DFT results

According to GGA-PBE, a boron-on-silicon substitution (next to 1 C) in rhombohedral CSi₃ (space group R3m) (1 out of 21) has a substitution energy of -1.0 eV.
At the AM05 level, the orthorhombic tantalum(V) oxide(010) surface (space group Cmmm) (6.6-Å-thick slab) shows a theoretical smallest direct gap of 2.848 eV. Experimentally, bulk Ta2O5 (Amm2) has a band gap of 4.0 eV (powder, diffuse reflectance).
At the GGA-PBEsol level, a gallium-on-silicon substitution (site 4 of 4) in monoclinic SnSi₄C₃Ge₂ (space group Cm) (1 out of 12) shows a density of states within about 0.4 eV of the Fermi level of 0.173 states/eV per atom.
According to GGA-PBE, a neutral vacant germanium site (site 7 of 7) in monoclinic SnSi₆Ge₇ (space group Cm) (cell size N_atoms = 42) has a mean outward shift of the defect site's first shell of neighbours of -0.620 Å and a largest shift of a host atom of 2.058 Å.
At the GGA-PBE level, tetragonal ordered Sn₀.₇₅Ge₀.₂₅ (space group P4̄m2) shows a volume of 33 Å³/atom.
According to GGA-PBE, TaVN2 (space group P321) has a density of states within about 0.4 eV of the Fermi level of 0.240 states/eV per atom.
At the PBE+D3 level, the rhombohedral ordered Sn₀.₂₅Si₀.₂₅Ge₀.₅(112̄0) surface (space group R3m) (6.2 Å layer with hydrogen surface passivation) shows an ionization energy of 4.7 eV.
At the GGA-PBE level, the cubic lanthanum oxyfluoride(110) surface (space group F4̄3m) (10.2-Å-thick slab) shows a surface energy of 0.7 J/m2.
According to GGA-PBEsol, orthorhombic Ga₃P₂As (space group Imm2) has a volume of 21 Å³/atom.
At the r²SCAN level, the orthorhombic ordered Ga₀.₂Al₀.₈Sb(100) surface (space group Imm2) (6.5-Å-thick slab) shows an electron affinity of 4.8 eV.
At the r²SCAN level, the (110) surface of chalcopyrite MgSnAs2 (space group I-42d) (8.6 Å film) shows a surface energy of 0.7 J/m2.
According to PBE+D3(BJ), a neutral W vacancy (site 2 of 4) in W4SSe7 (space group P3m1) (36-atom cell) has a mean outward shift of the defect site's first shell of neighbours of -0.061 Å and a largest shift of a host atom of 0.063 Å.
According to GGA-PBEsol, a (100) surface slab of Lu₂Pd₂In (thickness: approx. 8 Å, indexing: ordered cell, substitution: La for outermost Lu) (remark: doubtful) has a density of states within about 0.2 eV of the Fermi level of 0.691 states/eV per atom.
At the GGA-PBE level, the tetragonal Sc₂S₂Se(100) surface (space group I4̄m2) (7.5-Å-thick slab) shows an electron affinity of 5.3 eV.
According to r²SCAN, Si2CGe (space group P3m1) has a density of states within about 0.4 eV of the Fermi level of 0.171 states/eV per atom.
At the GGA-PBEsol level, a nitrogen-on-oxygen substitution (site 4 of 6) in tetragonal ordered W₀.₇₅Mo₀.₂₅O₃ (space group P4) (4.17% N-doped) shows a net spin moment of the cell of 1 μB and a largest spin moment on one atom of 0.406 μB.
At the optB88-vdW level, the orthorhombic IrPtGeSi(100) surface (space group Pmn2₁) (5.4-Å-thick slab) shows a work function of 5.0 eV.
At the GGA-PBE level, monoclinic Sc₆Al₃InN₁₀ (space group Pm) (remark: doubtful) shows a mean electron effective mass of 0.43 m_e.
At the PBE+D3 level, a neutral Ga vacancy (site 2 of 3) in InGaP2 (space group P3m1) (36-atom cell, from the pure elements) (remark: doubtful: it includes the strain energy of another functional's geometry) shows a formation energy of 4.4 eV.
According to GGA-PBE, the rhombohedral sodium bismuth sulfide(112̄0) surface (space group R3̄m) (16.3-Å-thick slab) has an electron affinity of 3.3 eV.
According to SevenNet-l3i5 (machine-learned potential), HgZn2O3 (space group Cm) has a formation energy of -1.0 eV/atom.
According to PBE0, the FeSi-type ruthenium monosilicide(001) surface (space group P2₁3) (7.1-Å-thick slab) has a theoretical band gap of 0.0 eV. Experiment gives bulk RuSi (P213) a band gap of 0.26 eV (electrical transport).
At the GLLB-SC level, a two-dimensional structure of trigonal WSeTe (space group P3̄m1) (3L) shows a mean electron effective mass of 0.36 m_e.
At the GGA-PBEsol level, 2H-copper(I) aluminate (space group P6₃/mmc) shows a lattice constant a of 2.850 Å, a lattice constant c of 11.29 Å, a density of 5.128 g/cm³, a mean distance to the nearest neighbour of 1.868 Å and a shortest distance between two atoms of 1.855 Å. Experimentally, it has a = 2.863, c = 11.314 Å. Experimentally, CuAlO2 (rhombohedral, R-3m) has a density of 5.104 g/cm³ (X-ray).